DFT results

ordered W0.5Mo0.5SSe in P3m1; GFN1-xTB (tight binding) (remark: doubtful: it relaxed to a cell whose proportions differ from the given one's by over 8%); bulk modulus 56 GPa
Hg3Sb2P4 in P-43m; rVV10 (remark: doubtful: it includes the strain energy of another functional's geometry); formation energy 0.43 eV per atom
monoclinic InSe in C2/m; PBE+D3(BJ); hole mass (harmonic mean over directions) 0.231 m_e [lab value: InSe (γ, R3m): hole mass 0.17 m_e (along c, photoluminescence)]
Pt3Mg2O8 in R-3m, biaxially strained by +3% in the (10-10) plane, cell otherwise fixed; PBEsol; calculated smallest direct gap 1.700 eV
Cu5Mn in P2/m, [001] axis strained uniaxially by +0.75%; PBE; longest distance from Cu to its first shell of neighbours 2.629 Å; mean transverse strain -0.195 %
ordered W0.5Mo0.5GeSi in Amm2, +3% biaxial strain parallel to (001); r2SCAN (remark: doubtful); density of states within about 0.2 eV of the Fermi level 0.095 states/eV per atom
Sc2GeSb2S7 in P-3m1; vdW-DF-C09; volume 22.0 Å³ per atom
Fe8PtNi3 in P-3m1, +0.75% uniaxial strain along [0001]; PBEsol; volume 11.6 Å³ per atom
MnFeNi in I4mm; r2SCAN; density of states within about 0.4 eV of the Fermi level 0.649 states/eV per atom; largest spin moment on one atom 3.261 μB
ordered GaP0.5As0.5 in Pmn21; PBEsol; mean electron effective mass 0.07 electron masses
Ti2PbBaO6 in P4mm; PW91; calculated smallest direct gap 2.150 eV
Sb10Te3 in R-3m; PBE+D3(BJ); lattice constant a 4.315 Å; lattice constant c 73.53 Å; density 6.724 g/cm³; mean distance to the nearest neighbour 2.974 Å [lab value: a = 4.289, c = 75.51 Å (293 K, diffraction)]
GaHgLa in P-6m2; SevenNet-0 (machine-learned potential); lowest optical phonon at the zone centre (negative if imaginary) 36.43 cm⁻¹
beta-WSi2, +1% biaxial strain parallel to (11-20); PET-MAD-S 1.6 (machine-learned potential); volume 13.5 Å³ per atom [lab value: unstrained WSi2 (I4/mmm): volume 13.48 Å³/atom (diffraction)]
NiPtCo6 in P4/mmm; EAM (force field); shear modulus (Hill average) 59.34 GPa; Young's modulus (Hill average) 160.5 GPa; elastic constant C11 221.7 GPa; elastic constant C12 161.0 GPa; elastic constant C13 161.6 GPa; elastic constant C33 217.1 GPa
Nb2W2Mo in I4/mmm; PBE; density of states within about 0.2 eV of the Fermi level 0.531 states/eV per atom